Simulation summary

1. Ag15GaAl16Se24S8 (P1), no spin: r2SCANh atomic volume 23.8 Å³/atom
2. RbNb5O13 (P2/c): r2SCAN volumetric mass density 4.81 g/cc, decomposition energy (negative if stable) 21 meV/atom, atomization energy per atom 6.53 eV/atom
3. LiSrCaMg2ScN4 (P2_1/m): HSE06 computed lowest direct bandgap 3.28 eV, computed band-gap energy (incl. SOC) 3.25 eV
4. Ta3Ag (C2/m): PBEsol atomic volume 17.4 Å³/atom
5. AcZr2N3 (P6_3mc): r2SCAN atomic volume 14.3 Å³/atom
6. CsNa2P11 (R32): HSE06 computed E_g 2.64 eV
7. Mg4Ru7Ge6 (Im-3m): r2SCAN atomic volume 15.6 Å³/atom
8. KBaNbS4 (Pnma): mBJ computed TB-mBJ direct–fundamental bandgap difference ΔE_g 0.00 eV
9. minium (red lead): G0W0 with spin-orbit coupling computed E_g 2.46 eV; vs experiment: band gap = 2.1 eV (powder, optical)
10. CaLa2Ga6 (P6/mmm): r2SCAN atomic volume 23.6 Å³/atom
11. CuAu7 (I4/mmm), (112) surface: r2SCAN surface energy σ 1.00 J/m2
12. K4Na4Tl3InAl4F24 (P-42m): r2SCAN+rVV10 magnetic moment per atom 0.00 Bohr magnetons per atom